Simulation summary

crystal	space group	method	B_0 [GPa]	experiment
HfZr3O	Pm-3m	r²SCAN+rVV10	138	-
RbV3O8	P21/m, no. 11	r²SCAN	32	-
ordered Hg0.5Zn0.5SnP2	I-4, no. 82	r²SCAN+rVV10	73	-
HgCd2TeSe2	Cmc21, no. 36	r²SCAN+rVV10	50	-
ordered Hf1.5Ti0.5Po	Pmma, no. 51	r²SCAN+D4	45	-
CsGa(SeO4)2	R-3	r²SCAN+rVV10	32	-
Cr3Si5B	Pmmm, no. 47	r²SCAN	217	-
CdIn2S4	Fd-3m	r²SCAN	73	bulk modulus = 78 GPa (powder, high-pressure X-ray diffraction)
ZnSnF6	R-3, no. 148	r²SCAN	26	-
Li2HgAl2S5	Cm, no. 8	r²SCAN	48	-
Mn2Fe(CN)6	P-31m, no. 162	r²SCAN	72	-
Sc2Ge2O7	C2/c, no. 15	r²SCAN	141	-
K2Na4Sr12O15	I4/mmm	r²SCAN+rVV10	73	-
Ni2CuSi	I4/mmm, no. 139	r²SCAN	218	-
Ba3PbBi4O12	P1, no. 1	r²SCAN	106	-
Zn3AsTe2	Cc	r²SCAN	53	-
BeAlVO4	Pnma, no. 62	r²SCAN	221	-
LiCaYMg3N4	Pc, no. 7	r²SCAN+rVV10	120	-
K2Ge2SiO7	P21, no. 4	r²SCAN+rVV10	66	-
Li7Ti16N24	Pmmm, no. 47	r²SCAN	215	-
Sr3YBiSe3	I-43m, no. 217	r²SCAN	47	-
Tb2Tc3Ga	P63/mmc, no. 194	r²SCAN	152	-
MnAl	P4/nmm	r²SCAN	83	-
Ti8Ir4PtAu3Zn2	Cmmm, no. 65	r²SCAN	176	-